ZrGeO<sub>4</sub> (Cmmm) by DFT-LDA → average volume per atom 11.0 Å³/atom; vs observed: ZrGeO4 (I41/a): volume = 10.41 Å³/atom (diffraction)
Li<sub>2</sub>ZrO<sub>3</sub> (Cmmm) by WC → average volume per atom 10.7 Å³/atom
RuCu<sub>2</sub>Ti (F-43m) by HSE → average volume per atom 13.3 Å³/atom
SrFe<sub>2</sub>PAs (I4mm) by GGA-PBEsol → average volume per atom 16.6 Å³/atom
Ca<sub>3</sub>Cu<sub>2</sub>Zn<sub>2</sub>P<sub>4</sub> (P-3m1), ε_[0001] = -1.5%, uniaxial by GGA-PBEsol → average volume per atom 18.0 Å³/atom; vs observed: unstrained Ca3Cu2Zn2P4 (P-3m1): volume = 18.71 Å³/atom (diffraction)
A-type Y2O3 (P-3m1) by PET-MAD-S 1.6 (machine-learned potential) → average volume per atom 13.6 Å³/atom; vs observed: Y2O3 (Ia-3): volume = 14.90 Å³/atom (295 K, diffraction)
Mg<sub>4</sub>CuAg<sub>3</sub>Sb<sub>4</sub> (P-43m) by DFT-LDA → average volume per atom 21.0 Å³/atom
Ru2Cu (R32) by GGA-PBEsol → average volume per atom 12.8 Å³/atom
ScO<sub>2</sub> (P-1) by r²SCAN → average volume per atom 10.9 Å³/atom
Ag<sub>2</sub>MnPbSe<sub>4</sub> (I-42m) by r²SCAN → average volume per atom 27.7 Å³/atom
Sc<sub>2</sub>InN<sub>3</sub> (Immm) by BEEF-vdW → average volume per atom 12.1 Å³/atom
Hf<sub>2</sub>Nb<sub>2</sub>CN<sub>3</sub> (Cmmm) by r2SCAN+SOC → average volume per atom 11.4 Å³/atom
2H-AgAlO<sub>2</sub>, (11-20)-plane biaxial strain: -0.75% by r2SCAN+D3(BJ) → average volume per atom 10.8 Å³/atom; vs observed: unstrained AgAlO2 (P63/mmc): volume = 11.09 Å³/atom (diffraction)
CsCuC<sub>2</sub> (P4<sub>2</sub>/mmc), ε_[110] = -0.75%, uniaxial by r²SCAN → average volume per atom 28.0 Å³/atom
Sr<sub>4</sub>ZnCdBi<sub>4</sub> (Cm) by HISS → average volume per atom 34.9 Å³/atom
HgBeS<sub>2</sub> (Cm) by BEEF-vdW → average volume per atom 20.0 Å³/atom
IrPdHf<sub>2</sub> (Fm-3m) by r2SCAN+rVV10 → average volume per atom 17.5 Å³/atom
Mg<sub>4</sub>SSe<sub>2</sub>Te (P-4m2) by r²SCAN → average volume per atom 27.0 Å³/atom
Ba<sub>10</sub>MgCd (I4/mmm) by GGA-PBEsol → average volume per atom 51.3 Å³/atom
InAl3SbAs3 (P3m1), +3% biaxial strain in the (10-10) plane by optB88-vdW → average volume per atom 27.8 Å³/atom
Sc<sub>3</sub>GaO (Pm-3m) by DFT-LDA → average volume per atom 15.4 Å³/atom
Cd<sub>4</sub>Hg<sub>3</sub>S<sub>6</sub>Se (R3m), at a pressure of 1 GPa by GAM → average volume per atom 27.5 Å³/atom
Hf<sub>2</sub>ZrSSe<sub>5</sub> (Cm) by PET-OMAD-S+D3(BJ) (machine-learned potential) → average volume per atom 22.2 Å³/atom
TiV (Imma) by SOGGA → average volume per atom 14.7 Å³/atom
SiO<sub>2</sub> (C222<sub>1</sub>) by r2SCAN+D4 → average volume per atom 14.4 Å³/atom; vs observed: volume = 15.08 Å³/atom (diffraction)
CdSc2Se4 (P-42m) by SevenNet-l3i5 (machine-learned potential) → average volume per atom 30.9 Å³/atom
SrSnS<sub>2</sub> (Cm) by GGA-PBEsol → average volume per atom 25.7 Å³/atom
GaAl<sub>3</sub>P<sub>2</sub>Sb<sub>2</sub> (R3m) by r²SCAN → average volume per atom 24.7 Å³/atom
Ga<sub>4</sub>AlN<sub>5</sub> (I-4m2), at a pressure of 4 GPa by PET-OMat-S+D3(BJ) (machine-learned potential) → average volume per atom 11.1 Å³/atom
LaFCl<sub>2</sub> (R3m) by BLYP+D3 → average volume per atom 24.0 Å³/atom
NiSi (C2/m) by GGA-PBEsol → average volume per atom 12.4 Å³/atom; vs observed: NiSi (Pnma): volume = 12.10 Å³/atom (diffraction)
stannite Cu2MnSnSe4 (I-42m), +1% biaxial strain in the (001) plane by N12 → average volume per atom 23.1 Å³/atom